DFT results

We ran phonons alone in r²SCAN, at 300 K on Ca₂CuIn₃ (space group Cm, No. 8) and found that its mean free path of electrons at 300 K in r2SCAN, with any correction for spin-orbit coupling is 8.3 nm and its phonon-limited resistivity at 300 K is 28.26 μΩ cm.
When AsPd₂ (space group Cmc2₁, No. 36) is calculated with DFT (r2SCAN), the density is 10.18 g/cm³, the energy above competing phases is 1 meV/atom, the cohesive energy is 4.06 eV/atom and the states at Fermi level is 0.28 per eV per atom. In the lab, AsPd2 (palladoarsenide, P2/m) shows a density of 10.54 g/cm³ (X-ray density).
When Li4CdIn3 (space group P-4m2) is calculated with r²SCAN+rVV10, the density is 5.29 g/cm³, the energy above competing phases is -13 meV/atom, the cohesive energy is 2.33 eV/atom and the states at Fermi level is 0.18 per eV per atom.
We ran DFT (r2SCAN) on Ba3CdTa2O9 (space group P-3m1) and found that its formation energy is -3.1 eV/atom.
We ran DD-RSH-CAM with spin-orbit coupling on chalcopyrite ZnGeP2 (space group I-42d) and found that its computed band gap is 1.9 eV. Experimentally, ZnGeP2 (I-42d) has a band gap of 2.05 eV (experimental pseudodirect gap quoted from Landolt-Börnstein).
When RhS₅Y₆ (space group C2/m, No. 12) is calculated with DFT (r2SCAN), the magnetic moment is 0.0 μB/atom.
When magnesium indium telluride (MgIn₂Te₄) (space group I4̄, No. 82) is calculated with r²SCAN+rVV10 with independent particles and HSE06's gap, the spread of the onset of absorption between polarisations is 0.05 eV, the electronic permittivity by independent particles is 7.64, the limiting solar efficiency of a film 500 nm thick is 20.8 % and the absorption coefficient at 589 nm is 1.68 per μm.
When O₅Y₂Zr (space group C2/c, No. 15) is calculated with hybrid DFT (HSE06), the computed least direct gap is 4.80 eV.